First-principles data

Crystal & Symmetry & Functional & Calculated energy band gap [eV] & lab value \\
\hline
yttrium fluoride & Pm$\bar{3}$m & DFT (PBE) & 7.20 & - \\
Cs$_6$Tl$_2$Pb$_3$Sn$_4$ & P1 & HSE06 hybrid DFT & 1.16 & - \\
As3 Ba1 K1 Mg3 & P3m1 & HSE06 hybrid DFT & 1.10 & - \\
CdSb2O6 & P-31m & DFT (PBE) & 1.43 & band gap 3.48 eV (powder, diffuse reflectance) \\